Computed values

| Compound | Symmetry | Case | Theory | Result | measured |
|---|---|---|---|---|---|
| magnesium phosphide | P4₂/nmc | - | r2SCAN | mean atomic volume 22 Å³/atom | Mg3P2 (Pn-3m): volume 20.75 Å³/atom (diffraction) |
| AlGeOsTa | P4/nmm | - | r2SCAN | B_0 212 GPa | - |
| AsBiO₆Sb₂ | P-1 | - | r2SCAN | E_compound − E_competing phases 26 meV atom⁻¹ | - |
| rock-salt MgS | Fm-3m | - | the study of doping limits (r2SCAN, against HSE06's band edges) | E_F − E_V at the p-type doping limit 0.02 eV; n-type pinning energy below the CBM 0.10 eV; higher of the two doping limits, each measured into the gap from its band edge 0.10 eV | - |
| Sc15VRu8Pt8 | F-43m | no spin | r2SCAN | mean atomic volume 17 Å³/atom | - |
| CdCuTe₃Zn | P-3m1 | - | PBEsol | mean atomic volume 28 Å³/atom | - |
| Al₄Ca₂NaNd₅O₁₆ | Pmm2 | - | r2SCAN | shear elastic modulus 98 GPa; modulus of elasticity 248 GPa | - |
| STe₂Y₂ | R-3m | - | r2SCAN | magnetic moment per atom 0.0 μB per atom | - |
| Co₂Mn₂NiSb₂ | Pmn2₁ | - | r2SCAN | magnetic moment per atom 1.4 μB per atom | - |
| cesium ditungstate (010) | P-1 | - | r2SCAN+U+rVV10 | surface energy γ 0.3 J m⁻² | - |
| CrTiTaO6 | P42nm | - | r2SCAN+U | heat of formation -3.0 eV/atom | - |
| Cd₄Pt (110) | Im-3m | - | r2SCAN | r2SCAN E_ads(H₂O, molecular) -0.33 eV | - |
| Lu27In7ZrN35 | R3 | temperature: 1600 | PET-MAD, by classical dynamics at 300 K | α_L(300 K) from MD with a universal MLIP 9.7 ×10⁻⁶ K⁻¹ | - |
| Cd₁₄GeTe₁₆ (001) | P-42m | - | r2SCAN+rVV10 | surface energy γ 0.5 J m⁻² | - |
| AlFeGe₂O₇ | P-1 | - | r2SCAN+U | magnetic moment per atom 0.0 μB per atom | - |
| Bi₂Nb₂Ta₇ | I4/mmm | - | r2SCAN | shear elastic modulus 25 GPa; modulus of elasticity 67 GPa | - |